Computed values

Cu2HfTe3 (P21/m) by optPBE-vdW -> volume 27.1 Å³ per atom [experiment: Cu2HfTe3 (C2/m): volume = 24.42 Å³/atom (diffraction)]
Au2ScInS4 (P2221) by PET-MAD-S 1.6 (machine-learned potential) -> volume 24.1 Å³ per atom
Ni12AlSi3 (P4/mmm), +1.5% uniaxial strain along [001] by PET-OMat-S (machine-learned potential) -> volume 10.9 Å³ per atom
Nb2Co3Cu (R-3m, no. 166) by PBEsol -> volume 12.5 Å³ per atom
CaNiGe2 (Cmcm, no. 63) by MACE-MPA-0 (machine-learned potential) -> volume 18.8 Å³ per atom
Hg5SSeTe3 (R3m) by r²SCAN -> volume 32.5 Å³ per atom
Sr5LaN4 (C2/m, no. 12) by PBEsol -> volume 23.4 Å³ per atom
HgB2GeO6 (R-3, no. 148), -0.75% biaxial strain in the (11-20) plane by r²SCAN -> volume 10.0 Å³ per atom
C6H3Cl2NO2 (P2_1/m, no. 11), at 2 GPa by HSE06+D3(BJ) -> volume 11.3 Å³ per atom [experiment: C6H3Cl2NO2 (P21/m) at ambient pressure: volume = 13.26 Å³/atom (293 K, diffraction)]
TiSiGe (Fdd2, no. 43), +1% uniaxial strain along [100] by r²SCAN -> volume 15.0 Å³ per atom
Ca5P8 (C2/m, no. 12), +2% biaxial strain in the (001) plane by PBEsol -> volume 22.4 Å³ per atom
TiRuSi (Pnma, no. 62), -1% uniaxial strain along [010] by HSE06 -> volume 14.2 Å³ per atom [experiment: unstrained TiRuSi (Ima2): volume = 14.16 Å³/atom (diffraction)]
PdNi4Cu4In3 (P3m1), at 9 GPa by HSE06 -> volume 13.0 Å³ per atom
Ta6WSi (Pm-3) by SevenNet-0 (machine-learned potential) -> volume 17.4 Å³ per atom
C7H5P (Pc, no. 7), -0.5% uniaxial strain along [010] by HSE06+D3 -> volume 12.4 Å³ per atom
Zr3Si4C7 (R3m) by PBEsol -> volume 12.7 Å³ per atom
C28H14O6 (P21/c), at 4 GPa by rVV10 (remark: doubtful: the cell isn't fully relaxed) -> volume 8.4 Å³ per atom [experiment: C28H14O6 (P21/c) at ambient pressure: volume = 10.24 Å³/atom (diffraction)]
HfTaNb4B8 (C2/m, no. 12) by PBEsol -> volume 10.4 Å³ per atom
Fe5Ir (Cmmm, no. 65) by N12 -> volume 11.8 Å³ per atom
CoPt4Ni3Si4 (Pm, no. 6) by SevenNet-0 (machine-learned potential) -> volume 12.9 Å³ per atom
C12H16Cl2AuN4O2 (P-1, no. 2) by HSE06+D3(BJ) -> volume 10.2 Å³ per atom
CdSe2 (Fm-3m) by SevenNet-l3i5 (machine-learned potential) -> volume 24.3 Å³ per atom
Sn4S5Se2Te (P3m1, no. 156), -0.75% uniaxial strain along [11-20] by r²SCAN+D3(BJ) -> volume 24.8 Å³ per atom
La4RhCu3 (Pmm2, no. 25) by r²SCAN -> volume 24.8 Å³ per atom
YSc3Sb3Te (Immm), Immm order with 42% unlike pairs by PBEsol -> volume 25.5 Å³ per atom
HfZr4In (Cmmm, no. 65) by HSE06 -> volume 22.7 Å³ per atom
Co3PtNi2 (P2/m, no. 10), +0.75% uniaxial strain along [010] by r²SCAN -> volume 11.7 Å³ per atom
CS14 (R-3m, no. 166), at 3 GPa by PET-OMat-S+D3(BJ) (machine-learned potential) -> volume 21.2 Å³ per atom [experiment: CS14 (R-3m) at ambient pressure: volume = 25.30 Å³/atom (diffraction)]
LaAuZnAs2 (P3m1, no. 156) by HSE06 -> volume 22.7 Å³ per atom
SrCu3 (R-3m) by PBEsol -> volume 19.2 Å³ per atom
Cd4HgZnTe6 (P3m1, no. 156) by r²SCAN -> volume 34.0 Å³ per atom
Ag2IrI6 (R-3, no. 148) by BEEF-vdW -> volume 36.4 Å³ per atom